Simulation summary

| Crystal | Space group | System | Functional | Aggregate compressional wave velocity V_P [km s⁻¹] | Transverse sound velocity v_t of the polycrystalline aggregate [km s⁻¹] | Elastic Debye temperature θ_D [K] | expt. |
|---|---|---|---|---|---|---|---|
| fluorite-type PtSn2 | - | - | PET-OMAD-S (machine-learned potential) | 3.230 | 1.156 | 138.8 | - |
| half-Heusler TiPtGe | - | under an applied pressure of 6 GPa | PET-OMAD-S (machine-learned potential) | 5.119 | 2.449 | 321.0 | - |
| Ti2CN | P4/mmm | - | PBEsol | 10.34 | 6.303 | 975.9 | - |
| rock-salt cadmium oxide | - | under an applied pressure of 8 GPa | PBEsol | 5.469 | 2.527 | 366.0 | CdO (NaCl structure, Fm-3m) at ambient pressure: Debye temperature 255 K (diffraction, divalent-ion scattering factors, X-ray Debye-Waller factors) |
| niobium | - | under an applied pressure of 4 GPa | PET-OMAD-S (machine-learned potential) | 4.627 | 1.635 | 214.8 | Nb (Im-3m) at ambient pressure: transverse speed of sound 2.1 km/s (polycrystal, 293 K), Debye temperature 275 K (compiled low-temperature limit); Nb (bcc, Im-3m) at ambient pressure: longitudinal speed of sound 4900 m/s, or 4.9 km/s |
| hafnium zirconium boride HfZr2B6 | R-3m | - | PBEsol | 8.595 | 5.575 | 845.9 | - |
| α-tin | - | (001) in-plane biaxial strain of +4.5% | PBEsol | 3.360 | 1.926 | 192.7 | unstrained Sn (I41/amd): longitudinal speed of sound 3.32 km/s (polycrystal, 295 K), transverse speed of sound 1.67 km/s (polycrystal, 295 K); unstrained Sn (gray, Fd-3m): Debye temperature 210 K (calorimetric, low-temperature limit) |
| rock-salt AgCl | Fm-3m | - | PBE | 3.151 | 1.152 | 139.4 | longitudinal speed of sound 3.114 km/s (rock salt, 295 K, Hill average of single-crystal elastic constants, ultrasonic pulse), transverse speed of sound 1.206 km/s (rock salt, 300 K, Hill average of single-crystal constants, ultrasonic pulse), Debye temperature 183 K (298 K, calorimetric, room temperature fit) |
| lutetium zirconium boride Lu2ZrB6 | R-3m | - | PBEsol | 7.417 | 4.852 | 720.6 | - |
| L12 PtCu3 | - | under an applied pressure of 1.5 GPa | PBEsol | 4.710 | 2.212 | 321.4 | - |
| intermetallic IrPd3 | Pm-3m | - | PBEsol | 5.059 | 2.563 | 352.0 | - |
| potassium tantalum sulfide KTaS3 | Pm-3m | - | PET-MAD-S 1.6 (machine-learned potential) | 5.724 | 3.159 | 370.3 | - |
| intermetallic Mo3Ag | Pm-3n | - | PET-OMat-S (machine-learned potential) | 5.084 | 2.017 | 269.9 | - |
| delta-hafnium nitride | - | under an applied pressure of 12 GPa | PET-OMAD-S (machine-learned potential) | 6.056 | 3.489 | 520.8 | HfN (B1, Fm-3m) at ambient pressure: Debye temperature 421 K (calorimetric, computed per mole of metal atoms only, low-temperature specific heat) |
| rock-salt rubidium bromide | - | - | PET-OMAD-S (machine-learned potential) | 2.505 | 1.408 | 136.3 | longitudinal speed of sound 2.591 km/s (isotropic speed), transverse speed of sound 1.387 km/s (rock salt, single crystal, 295 K, Hill average of single-crystal constants, ultrasonic pulse), Debye temperature 136 K (from elastic constants at 4.2 K) |
| zinc-blende copper(I) bromide | - | - | PBEsol | 3.598 | 1.501 | 180.9 | longitudinal speed of sound 3.33 km/s (single crystal, low temperature, resonant Brillouin scattering), Debye temperature 207 K (300 K) |
| potassium fluoride | Fm-3m | - | PBEsol | 4.753 | 2.659 | 333.0 | longitudinal speed of sound 4.63 km/s (rock salt, polycrystal), transverse speed of sound 2.571 km/s (rock salt, 295 K, Hill average of single-crystal constants, ultrasonic pulse), Debye temperature 328 K (NaCl structure, 298 K, from elastic constants, from room-temperature elastic constants) |
| B3 beryllium sulfide | - | [111] axis strained uniaxially by -1.5% | PBEsol | 8.847 | 5.247 | 717.7 | - |
| α-cesium chloride | - | - | PBEsol | 2.832 | 1.623 | 166.1 | longitudinal speed of sound 2.839 km/s (CsCl structure, polycrystal, derived from elastic constants and density, VRH average), transverse speed of sound 1.594 km/s (CsCl type, 286 K, Hill average from single-crystal constants, ultrasonic pulse), Debye temperature 159 K (CsCl structure, 298 K, from elastic constants, from room-temperature elastic constants) |
| CsCl-type BeRh | - | - | PET-OMAD-S (machine-learned potential) | 6.248 | 3.431 | 521.5 | - |
| ordered Na1.5Li0.5Te | Pn-3m | - | PBEsol | 3.391 | 1.836 | 196.8 | - |
| gallium arsenide | - | (001) in-plane biaxial strain of -4.5% | PBEsol | 5.088 | 2.767 | 330.2 | unstrained GaAs (F-43m): longitudinal speed of sound 5.24 km/s, transverse speed of sound 3.35 km/s (single crystal, 300 K, piezoelectrically active shear mode), Debye temperature 345 K |
| intermetallic LaPb3 | Pm-3m | - | PBEsol | 2.858 | 1.517 | 164.2 | - |
| intermetallic Ca3Tl2Cd | P-3m1 | - | LDA | 3.329 | 1.883 | 210.3 | - |
| intermetallic YHg | Pm-3m | - | PET-OMAD-S (machine-learned potential) | 3.241 | 1.651 | 189.5 | - |
| MgO | Fm-3m | -0.5% biaxial strain in the (001) plane | PBEsol | 9.607 | 5.953 | 929.1 | unstrained MgO (Fm-3m): longitudinal speed of sound 9.65 km/s (295 K, Voigt-Reuss-Hill average of measured elastic constants), transverse speed of sound 5.968 km/s (polycrystal, 99.95% dense, 295 K, ultrasonic interferometry), Debye temperature 941 K |
| zirconium niobium boride Zr2NbB6 | R-3m | - | PBEsol | 9.481 | 6.033 | 925.1 | - |
| intermetallic CrMo | Pm-3m | - | PBEsol | 6.882 | 3.594 | 505.4 | - |
| c-boron nitride | - | [001] axis strained uniaxially by +3.6% | PBEsol | 15.71 | 10.39 | 1862 | unstrained BN (zinc blende, F-43m): transverse speed of sound 11.2 km/s (orientational average, inelastic X-ray scattering); unstrained BN (zincblende, F-43m): longitudinal speed of sound 16420 m/s (orientational average, from measured elastic moduli), Debye temperature 1700 K |
| ruthenium aluminum silicide Ru4Al3Si | Im-3m | - | PBEsol | 6.984 | 3.871 | 547.8 | - |
| L21 ZrCu2Al | - | - | MACE-MPA-0 (machine-learned potential) | 5.640 | 2.964 | 398.2 | - |
| BaSr2Hg3 | P-3m1 | - | PBEsol | 2.582 | 1.439 | 151.0 | - |